Calculated properties

Task: estimate the PBEsol result for Co1 Fe1 Mn1 Ni5 (space group Pmm2) (-0.5% (001) biaxial strain).
Answer: cell volume per atom 11 Å^3/atom

Task: estimate the PBE result for NiAgCu4Al2 (space group R3m) (-0.8% uniaxial strain along [11-20]).
Answer: cell volume per atom 13 Å^3/atom

Measurements on SnO2 (P42/mnm) find a volume of 11.91 Å³/atom (diffraction).
Task: estimate the rigid-ion Morse (force field) result for rutile stannic oxide.
Answer: cell volume per atom 12 Å^3/atom

Task: estimate the PBEsol result for Al2 As5 Ga4 Sb1 (space group Pm).
Answer: cell volume per atom 24 Å^3/atom

Q: What does PBEsol give for Cu2CdSnO4 (space group P-3m1) (+0.75% biaxial strain in the (0001) plane)?
A: The cell volume per atom is 15 Å^3/atom.

Measurements on unstrained MgWO4 (P2/c) find a volume of 11.00 Å³/atom (diffraction).
Task: estimate the PBEsol result for huanzalaite (magnesium tungsten oxide) (-3% (010) biaxial strain).
Answer: cell volume per atom 11 Å^3/atom

Task: estimate the LDA result for Mg2Zn3O5 (space group I-4m2).
Answer: cell volume per atom 12 Å^3/atom

Task: estimate the PET-OMAD-S (machine-learned potential) result for Ge1 Hf1 Si1 W1 (space group Pmmm).
Answer: cell volume per atom 16 Å^3/atom

Task: estimate the PBE+U result for ordered K0.5Li3.5MnO3 (space group C2/m).
Answer: cell volume per atom 12 Å^3/atom

Q: What does GFN1-xTB (tight binding) give for W2Mo2Se7Te (space group Pm) (+1.5% biaxial strain in the (100) plane) (remark: doubtful: it relaxed to a cell whose proportions differ from the given one's by over 8%)?
A: The cell volume per atom is 20 Å^3/atom.

Q: What does PET-MAD-S 1.6 (machine-learned potential) give for Hf3 N2 O3 (space group Cmcm)?
A: The cell volume per atom is 14 Å^3/atom.

Task: estimate the SevenNet-l3i5+D3(BJ) (machine-learned potential) result for O6 Pb1 Sc2 Zr1 (space group R32).
Answer: cell volume per atom 13 Å^3/atom

Task: estimate the PET-OMAD-S (machine-learned potential) result for B2 Cd1 Li1 (space group P-6m2) (external pressure of 6 GPa).
Answer: cell volume per atom 11 Å^3/atom

Task: estimate the PBE+D3(BJ) result for S2 Se2 Ta1 W1 (space group P-6m2) (-0.8% axial strain in the [11-20] direction).
Answer: cell volume per atom 19 Å^3/atom

Q: What does PBEsol give for ordered Ge0.75Sn0.25 (space group C2/m)?
A: The cell volume per atom is 26 Å^3/atom.

Q: What does rev-vdW-DF2 give for Al1 B2 N2 P1 (space group P3m1)?
A: The cell volume per atom is 9 Å^3/atom.

Task: estimate the PBEsol result for normal spinel nickel aluminum oxide (+1.5% axial strain in the [110] direction).
Answer: cell volume per atom 9 Å^3/atom

Task: estimate the LDA result for Janus SnSSe (space group P3m1).
Answer: cell volume per atom 23 Å^3/atom

Q: What does PET-OMat-S (machine-learned potential) give for ordered In0.4Ga0.6P (space group R3m)?
A: The cell volume per atom is 23 Å^3/atom.

Task: estimate the PBE result for CsCl-type IrAl.
Answer: cell volume per atom 14 Å^3/atom

Q: What does PBE give for Al3 Ru2 (space group P63/mmc)?
A: The cell volume per atom is 16 Å^3/atom.

Task: estimate the PET-OMat-S (machine-learned potential) result for Ge1 Ni1 Pt1 Si1 (space group Pm) (-1% (100) biaxial strain).
Answer: cell volume per atom 14 Å^3/atom

Experimentally, Ti (P63/mmc) at ambient pressure has a volume of 17.64 Å³/atom (diffraction).
Task: estimate the MEAM (force field) result for α-titanium (external pressure of 8 GPa).
Answer: cell volume per atom 17 Å^3/atom

Measurements on In2Ge2O7 (C2/m) find a volume of 12.73 Å³/atom (300 K, diffraction).
Q: What does PET-OMat-S (machine-learned potential) give for monoclinic indium digermanate?
A: The cell volume per atom is 13 Å^3/atom.

Task: estimate the PET-OMat-S (machine-learned potential) result for Co1 Ge2 Ni1 (space group Pmc21).
Answer: cell volume per atom 13 Å^3/atom

Task: estimate the SevenNet-0 (machine-learned potential) result for ordered BaZr0.5Ti0.5O3 (space group P4mm).
Answer: cell volume per atom 14 Å^3/atom

Task: estimate the revPBE result for Cr4MoN5 (space group P-6m2).
Answer: cell volume per atom 9 Å^3/atom

Q: What does vdW-DF-cx give for Fe1 Mo1 (space group Pm-3m)?
A: The cell volume per atom is 13 Å^3/atom.

Q: What does PBE give for ordered Ga0.5Al0.5As (space group P3m1) (+2.4% (0001) biaxial strain)?
A: The cell volume per atom is 25 Å^3/atom.

Task: estimate the rigid-ion Morse (force field) result for ordered Zr0.25Ti0.75O2 (space group C2/m) (external pressure of 3 GPa).
Answer: cell volume per atom 11 Å^3/atom

Task: estimate the MEAM (force field) result for B20 PtAl (space group P213).
Answer: cell volume per atom 15 Å^3/atom

Task: estimate the PBEsol result for B2 ScAl (space group Pm-3m) (+1.5% biaxial strain in the (111) plane).
Answer: cell volume per atom 19 Å^3/atom